First-principles data

Task: estimate the r2SCAN result for MgAl2GeP4 (space group Pmn21).
Answer: volume per atom 21 Å³/atom

Task: estimate the r2SCAN result for ReB (space group P-6m2).
Answer: volume per atom 11 Å³/atom

Task: estimate the r2SCAN result for LiWP (space group Pmmn).
Answer: volume per atom 16 Å³/atom

Task: estimate the r²SCAN+rVV10 result for Tl(IO3)(SeO4) (space group P-1).
Answer: volume per atom 16 Å³/atom

Q: What does r²SCANh give for NaLiSc2Hf4S12 (space group C2/m)?
A: The volume per atom is 23 Å³/atom.

Task: estimate the r2SCAN result for RbLuO2 (space group R-3m).
Answer: volume per atom 16 Å³/atom
In the lab, it shows a volume of 15.98 Å³/atom (diffraction).

Q: What does r2SCAN give for SrPt4P6 (space group C2/c)?
A: The volume per atom is 17 Å³/atom.

Task: estimate the r²SCAN+rVV10 result for OsSbP (space group P2_1/c).
Answer: volume per atom 18 Å³/atom

Q: What does r2SCAN give for Ru6PdPt6Cu3Au5 (space group Cm)?
A: The volume per atom is 15 Å³/atom.

Q: What does HSE06 give for Ra2Ba2O(O2)3 (space group P4/mmm)?
A: The volume per atom is 18 Å³/atom.

Q: What does r²SCAN+rVV10 give for CsLiAl2Te2S2 (space group C2/m)?
A: The volume per atom is 30 Å³/atom.

Task: estimate the r2SCAN result for titanium disilicide (TiSi2) (space group I4/mmm).
Answer: volume per atom 14 Å³/atom
Experiment gives TiSi2 (Fddd) a volume of 14.14 Å³/atom (diffraction).

Task: estimate the PBEsol result for W2AlGeB2 (space group Amm2).
Answer: volume per atom 12 Å³/atom

Task: estimate the PBEsol result for Cr4SiB4 (space group Immm).
Answer: volume per atom 8 Å³/atom

Q: What does r2SCAN give for Mg2PtGa3 (space group Cmcm)?
A: The volume per atom is 17 Å³/atom.

Task: estimate the r2SCAN result for BaNiIr (space group Imma).
Answer: volume per atom 19 Å³/atom